{"formula": "Mg2GeO4", "sg": "Fd-3m", "case": "+2% biaxial strain in the (110) plane, other dimensions held", "xc": "PBEsol", "energy difference ΔE with respect to the unstrained lattice [meV per atom]": 9.256, "average of the two in-plane principal stresses (tension taken as positive) [GPa]": 7.519}
{"formula": "rock-salt KBr", "case": "at 1 GPa", "experimental value": "KBr (Fm-3m) at ambient pressure: melting point 1007 K (CRC Handbook value)", "xc": "r2SCAN", "direction-averaged hole mass m_h (harmonic mean) [m0]": 1.306, "melting point [K]": 1106}
{"formula": "hexagonal BaSrPt2O6", "sg": "P-6m2, hexagonal", "xc": "PBEsol", "average volume per atom [Å³/atom]": 14.5}
{"formula": "rhombohedral Ni3Ag3Sn2", "sg": "R3m, rhombohedral", "xc": "RPBE", "calculated band-gap energy [eV]": 0.00}
{"formula": "tetragonal CoNiSi4", "sg": "P4/mmm, tetragonal", "xc": "PBEsol", "unit-cell parameter a [angstrom]": 3.775, "unit-cell parameter c [angstrom]": 5.324, "density [g cm⁻³]": 5.033, "mean nearest-neighbour distance [angstrom]": 2.301}
{"formula": "Ru", "experimental value": "C33 624.2 GPa (hcp), C44 189.2 GPa (hexagonal, single crystal, 293 K, ultrasonic), Poisson's ratio 0.25 (hcp, 298 K, annealed), longitudinal speed of sound 6530 m/s, or 6.53 km/s, transverse speed of sound 3740 m/s (hcp), Debye temperature 580 K (A3)", "xc": "PBEsol", "C33 [GPa]": 719.1, "C44 [GPa]": 209.8, "Poisson's ratio from the Hill-averaged bulk and shear moduli": 0.239, "polycrystalline longitudinal sound velocity [km s⁻¹]": 7.143, "isotropic aggregate V_S [km s⁻¹]": 4.185, "Θ_D (elastic) [K]": 583.0}
{"formula": "rhombohedral Mo3Cr3Ge2", "sg": "R32, rhombohedral", "xc": "r2SCAN", "average volume per atom [Å³/atom]": 13.5}
{"formula": "Sn3PbO4", "case": "two-dimensional (2D) nanosheet, +0.8% uniaxial strain in its plane, at right angles to a shortest lattice vector", "xc": "HSE06@PBE", "remark": "doubtful", "IP [eV]": 6.06}
{"formula": "cubic ZrPtGe", "sg": "F-43m, cubic", "xc": "PBEsol", "calculated band-gap energy [eV]": 1.22}
{"formula": "rhombohedral TiScAl2O6", "sg": "R3, rhombohedral", "xc": "SevenNet-0 (machine-learned potential)", "enthalpy of formation [eV per atom]": -3.06}
{"formula": "Sn4S4Te3Se", "case": "sheet", "xc": "HSE06", "remark": "doubtful", "workfunction [eV]": 4.80}
{"formula": "tetragonal GeSi3", "sg": "P-4m2, tetragonal", "case": "-1.5% biaxial strain in the (001) plane", "xc": "PBE", "energy difference ΔE with respect to the unstrained lattice [meV per atom]": 4.835, "average of the two in-plane principal stresses (tension taken as positive) [GPa]": -2.480}
{"formula": "orthorhombic ZrVN2", "sg": "Pmmn, orthorhombic", "xc": "PBE", "electronic DOS in a window of about ±0.2 eV centered on the Fermi energy [states/eV per atom]": 0.696, "spin polarization near E_F [%]": 40.07, "highest spin moment of any atom [Bohr magnetons]": 1.076}
{"formula": "ZrGeSi2O8", "sg": "P2/m", "xc": "LDA", "direction-averaged hole mass m_h (harmonic mean) [m0]": 1.601}
{"formula": "hexagonal PtSi", "sg": "P6_3/mmc, hexagonal", "experimental value": "PtSi (Pnma): formation enthalpy -0.62 eV/atom (298.15 K)", "xc": "LDA", "enthalpy of formation [eV per atom]": -0.58}
{"formula": "monoclinic In2GaYN4", "sg": "Pm, monoclinic", "case": "at 1.5 GPa", "xc": "optB88-vdW", "calculated band-gap energy [eV]": 0.64}